DFT results

At the PBEsol level, PtTa in No. 63 shows a lowest optical phonon at the zone centre (negative if imaginary) of 87.53 cm⁻¹.

At the PBEsol level, CuIrGa2 in Fm-3m (on the lattice of LiIrGa2) shows a density of states within about 0.2 eV of the Fermi level of 0.405 states/eV per atom and a mean Fermi velocity of 7.766 10⁵ m/s.

At the HSE06 level, Ge₅Se₅SnTe in No. 156 (P = 0.5 GPa) shows a lattice constant a of 4.007 Å, a lattice constant c of 21.01 Å, a density of 5.707 g/cm³, a mean distance to the nearest neighbour of 2.702 Å, a shortest distance from Se to its first shell of neighbours of 2.655 Å and a longest distance from Se to its first shell of neighbours of 3.088 Å.

At the r²SCAN level, CuGeSbTe in No. 160 (sheared by +1.2% between the [0001] and [11-20] axes) (remark: without LO-TO splitting) shows a highest zone-center phonon frequency of 237 cm-1.

At the PBEsol level, ordered MgAl₀.₇₅Ga₀.₂₅AsO in No. 1 (remark: doubtful) shows a mean electronic relative permittivity of 7.941 and a long-wavelength refractive index (mean over directions) of 2.818.

At the PBEsol level, CdMg4S4Se in I-4m2 (-3% biaxial strain in the (110) plane) shows an energy relative to the unstrained cell of 6.833 meV/atom and a mean in-plane stress, positive in tension of -1.604 GPa.

At the SevenNet-0 (machine-learned potential) level, HgLuOS in No. 67 (remark: without LO-TO splitting) shows a highest zone-center phonon frequency of 521 cm-1.

At the r²SCAN+D3(BJ) level, S₆W₂Zr in No. 12 shows a formation energy of -1.1 eV/atom.

At the LDA level, Ba₂Cl₂Te in No. 164 shows a formation energy of -2.6 eV/atom.

Experiment gives O3PbTi (P4mm) a volume of 12.63 Å³/atom (diffraction). According to r²SCAN+SOC, O₃PbTi in No. 11 has a volume of 15 Å³/atom.

According to r²SCAN, epsilon-Cu3Sn in Pmmn (+4.5% shear strain between [010] and [100]) (remark: doubtful: two programs disagree under PBEsol) has a longest distance from Cu to its first shell of neighbours of 2.960 Å.

According to PBEsol, FOY in No. 216 (fixed LaOF cell) has a lowest optical phonon at the zone centre (negative if imaginary) of 106.8 cm⁻¹.

At the r²SCAN level, AgCaCsTe₂ in No. 119 shows a static dielectric constant of 10.

At the HSE06 level, HgTe in No. 136 (under biaxial strain of +1.5% in the (001) plane, other dimensions fixed) shows an energy relative to the unstrained cell of 3.874 meV/atom and a mean in-plane stress, positive in tension of 1.075 GPa.

According to r²SCAN, Cu₂RuV in No. 123 has a volume of 12 Å³/atom.

According to HSEsol, LaRu₂Sb₂ in No. 139 has a volume of 21 Å³/atom.

At the PBEsol level, Al₄TiY in No. 216 (remark: without LO-TO splitting) shows a highest zone-center phonon frequency of 471 cm-1.

At the r²SCAN level, AlBaGaPd in No. 160 shows a density of states within about 0.2 eV of the Fermi level of 0.727 states/eV per atom, a mean Fermi velocity of 3.870 10⁵ m/s, a Drude plasma energy (mean over directions) of 4.168 eV, a Drude plasma energy (in the basal plane) of 4.655 eV, a resistivity times mean free path, ρλ (mean over directions) of 15.56 10⁻¹⁶ Ω m² and a resistivity times mean free path, ρλ (in the basal plane) of 14.59 10⁻¹⁶ Ω m².

According to SevenNet-l3i5 (machine-learned potential), ordered Mg₀.₅Cd₀.₅CoO₂ in No. 160 (remark: not the ground state; without LO-TO splitting) has a highest zone-center phonon frequency of 560 cm-1.

According to PBEsol, Al₂LaO₆Y in No. 148 has a lowest optical phonon at the zone centre (negative if imaginary) of 116.9 cm⁻¹, a mean electronic relative permittivity of 3.619, a long-wavelength refractive index (mean over directions) of 1.903 and a birefringence (extraordinary less ordinary index) of 0.054.

At the r²SCAN level, cubic Laves phase Cr₂Nb (uniaxially strained by +2.4% along [110], zero transverse strain) shows a density of states within about 0.2 eV of the Fermi level of 1.003 states/eV per atom, an energy relative to the unstrained cell of 7.983 meV/atom and a uniaxial stress, positive in tension of 7.659 GPa.

At the HSE06 level, LaZnSn2 in P4/nmm shows a volume of 26 Å³/atom.

At the PBEsol level, stannite Cu₂SiTe₄Zn (ε_[110] = +1.5%, uniaxial) shows an energy relative to the unstrained cell of 1.262 meV/atom and a uniaxial stress, positive in tension of 1.034 GPa.

At the rigid-ion Morse (force field) level, O₄SiTi in No. 65 shows a shear modulus (Hill average) of 128.8 GPa, a Young's modulus (Hill average) of 332.9 GPa, a Poisson's ratio (Hill average) of 0.293, a longitudinal speed of sound in a polycrystal of 10.31 km/s, a transverse speed of sound in a polycrystal of 5.581 km/s and an elastic Debye temperature of 879.6 K.